{"compound": "InCu2BSe4", "space_group": "I-4, #82", "method": "PBEsol", "volume [Å³/atom]": 20.2}
{"compound": "NaIF2", "space_group": "P63/mmc, #194", "method": "PBEsol", "lowest optical phonon at the zone centre (negative if imaginary) [cm⁻¹]": -65.13}
{"compound": "NbGaO4", "space_group": "Pnc2, #30", "method": "PBEsol", "volume [Å³/atom]": 10.6, "lab value": "NbGaO4 (C2): volume = 12.59 Å³/atom (diffraction)"}
{"compound": "OsTaLiSi", "space_group": "F-43m, #216", "method": "r2SCAN", "mean electron effective mass [m_e]": 0.33}
{"compound": "Ca3GeO", "space_group": "Imma, #74", "system": "(001) in-plane biaxial strain of +2.25%", "method": "vdW-DF-cx", "remark": "without LO-TO splitting", "highest zone-center phonon frequency [cm-1]": 377}
{"compound": "RuVP", "space_group": "F-43m, #216", "method": "WC", "volume [Å³/atom]": 14.6}
{"compound": "GaTiSi", "space_group": "Cmcm, #63", "system": "under an applied pressure of 6 GPa", "method": "PET-OMat-S (machine-learned potential)", "volume [Å³/atom]": 14.5}
{"compound": "B3 BeS", "system": "(111) in-plane biaxial strain of +1%", "method": "DD-r²SCANH", "calculated smallest direct gap [eV]": 7.385}
{"compound": "BaS3", "space_group": "Aea2", "system": "+1.2% uniaxial strain along [010]", "method": "PBEsol", "volume [Å³/atom]": 27.1, "lab value": "unstrained BaS3 (P21212): volume = 24.16 Å³/atom (diffraction)"}
{"compound": "ZnHg2PbTe2S2", "space_group": "Pmm2, #25", "method": "PBEsol", "volume [Å³/atom]": 30.1}
{"compound": "TiNa2Cl6", "space_group": "P-3m1, #164", "method": "MGGAC", "hole mass (harmonic mean over directions) [m_e]": 1.770}
{"compound": "InMg2", "space_group": "I4/mmm, #139", "method": "PET-MAD-S 1.6 (machine-learned potential)", "elastic constant C44 [GPa]": 18.67, "Poisson's ratio (Hill average)": 0.313, "longitudinal speed of sound in a polycrystal [km/s]": 4.138, "transverse speed of sound in a polycrystal [km/s]": 2.159, "elastic Debye temperature [K]": 253.9}
{"compound": "InTl2RbBr4", "space_group": "P2/m, #10", "method": "PET-MAD-S 1.6 (machine-learned potential)", "shear modulus (Hill average) [GPa]": 5.96, "Young's modulus (Hill average) [GPa]": 16.04, "Poisson's ratio (Hill average)": 0.346, "longitudinal speed of sound in a polycrystal [km/s]": 2.234, "transverse speed of sound in a polycrystal [km/s]": 1.083, "elastic Debye temperature [K]": 107.8}
{"compound": "Al8P7As", "space_group": "P3m1, #156", "method": "LDA", "mean electron effective mass [m_e]": 0.33}
{"compound": "Sr2Ir2InSi", "space_group": "P4mm", "method": "PET-OMat-S (machine-learned potential)", "lowest optical phonon at the zone centre (negative if imaginary) [cm⁻¹]": 86.17}
{"compound": "Ba3P2O2Se6", "space_group": "P-3m1", "system": "+1.5% biaxial strain in the (0001) plane, other dimensions held", "method": "HSE06", "calculated band gap [eV]": 2.03}
{"compound": "ZrSn2S5Se", "space_group": "P3m1", "system": "+1.6% biaxial strain in the (0001) plane", "method": "r²SCAN+D3(BJ)", "strain normal to the (0001) plane [%]": -1.081}
{"compound": "NaS", "space_group": "Cmce, #64", "method": "MS0", "remark": "doubtful: it relaxed to a cell whose proportions differ from the given one's by over 8%", "calculated band gap [eV]": 2.61}
{"compound": "Pd3AgCa8", "space_group": "P422, #89", "method": "r2SCAN", "density [g/cm³]": 3.638, "mean distance to the nearest neighbour [Å]": 3.070, "lattice constant a [Å]": 7.182, "lattice constant c [Å]": 6.619, "mean distance from the Pd site to its 10 nearest neighbours [Å]": 3.132}
{"compound": "Ga8TeSe7", "space_group": "P3m1, #156", "system": "-0.75% [11-20] uniaxial strain", "method": "HSE06+D3(BJ)", "calculated band gap [eV]": 1.43}
{"compound": "H", "space_group": "I4/mmm", "system": "at 3 GPa", "method": "HISS", "calculated smallest direct gap [eV]": 11.12, "lab value": "H2 (solid, P63/mmc) at ambient pressure: band gap = 15.0 eV (solid molecular hydrogen)"}
{"compound": "Zn2WTi3", "space_group": "P4/mmm, #123", "method": "HSE12s", "density of states within about 0.4 eV of the Fermi level [states/eV per atom]": 0.642}
{"compound": "Hf2CrN3", "space_group": "Immm", "method": "PET-OMat-S (machine-learned potential)", "volume [Å³/atom]": 10.9}
{"compound": "stannite InZn2CuS4", "system": "+1.6% [110] uniaxial strain", "method": "HSE06", "remark": "without LO-TO splitting", "highest zone-center phonon frequency [cm-1]": 333}
{"compound": "Mo2TiSb", "space_group": "P42/mmc, #131", "method": "HSE06", "lowest optical phonon at the zone centre (negative if imaginary) [cm⁻¹]": 111.1}
{"compound": "TaSe2H", "space_group": "R3m", "method": "rev-vdW-DF2", "formation energy [eV/atom]": -0.76}
{"compound": "hcp Al", "space_group": "P63/mmc", "system": "+1.2% shear strain between [1-100] and [0001]", "method": "PET-OMAD-S (machine-learned potential)", "energy relative to the unstrained cell [meV/atom]": 0.113, "shear stress [GPa]": 0.167}
{"compound": "CsRbCd2P2", "space_group": "P4mm", "system": "+0.8% biaxial strain in the (001) plane", "method": "r2SCAN", "remark": "without LO-TO splitting", "highest zone-center phonon frequency [cm-1]": 240}
{"compound": "MoWSn2Se8", "space_group": "P3m1, #156", "method": "rVV10", "volume [Å³/atom]": 23.8}
{"compound": "Al2CuAgTe4", "space_group": "I-4, #82", "system": "(100) in-plane biaxial strain of +3%", "method": "PBEsol", "calculated smallest direct gap [eV]": 0.876}
{"compound": "Zn2Ag4Si2Se3S5", "space_group": "P1, #1", "method": "PBEsol", "mean electron effective mass [m_e]": 0.16}
{"compound": "GaSrB2O6", "space_group": "R-3, #148", "system": "(0001) in-plane biaxial strain of -0.5%", "method": "PBEsol", "remark": "without LO-TO splitting", "highest zone-center phonon frequency [cm-1]": 1230}